First-principles data

- CdI2-type manganese(II) iodide: LAK (remark: in its own antiferromagnetic order) magnetic moment 0.00 μB/atom
- marcasite-type osmium diantimonide: r2SCAN0 volume 21.1 Å^3/atom [observed: volume 21.24 Å³/atom (298 K, diffraction)]
- YIG (Y3Fe5O12) (Ia-3d, cubic), on the r2SCAN+U structure: GGA-PBEsol (remark: on the structure from r²SCAN+U) ε_∞ 9.98 [observed: electronic permittivity 4.84 (garnet)]
- zinc telluride (ZnTe): SCAN transverse optical phonon frequency at the Γ point 178 cm-1 [observed: zone-centre TO phonon 177 cm⁻¹ (zincblende, bulk sample)]
- ruthenium dioxide (RuO2) (P4_2/mnm, tetragonal): RPBE (remark: without LO-TO splitting) highest phonon wavenumber at q = 0 (without LO–TO splitting) 654 cm-1 [observed: highest zone-centre phonon 716 cm⁻¹ (rutile, single crystal, B2g, highest of Raman-active modes only, Raman scattering)]
- B2 PdAl (Pm-3m, cubic): BLYP lattice parameter a 3.118 angstrom [observed: a = 3.036 Å (CsCl type, high-temperature form)]
- europium (Eu) (Im-3m, cubic): r2SCANh T_Debye 131 K [observed: Eu (phase not stated): Debye temperature 118 K (from elastic constants, at 0 K)]
- MoPt2-type VPt2 (Immm, orthorhombic): B3LYP spin magnetic moment of V 1.74 μ_B
- thorium dioxide (ThO2) (Fm-3m, cubic): HSE formation energy per atom -4.04 eV/atom [observed: formation enthalpy -1230.5 kJ/mol (single crystal, 298 K)]
- rhombohedral boron carbide: r2SCAN+D4 orientation-averaged shear modulus G 190 GPa, effective isotropic Young modulus Y 450 GPa, isotropic transverse contraction ratio 0.185, single-crystal elastic constant C11 528 GPa, single-crystal elastic constant C12 116 GPa, single-crystal elastic constant C13 74.5 GPa [observed: shear modulus 200 GPa, Young's modulus 440 GPa (ceramic, sintered), Poisson's ratio 0.207 (B4C type)]
- Ba4Ru3O10 (Cmce, orthorhombic): r²SCAN calculated band-gap energy 0.44 eV
- scheelite-type barium molybdate: B3LYP frequency of the highest optical mode at Γ with LO–TO splitting 913 cm-1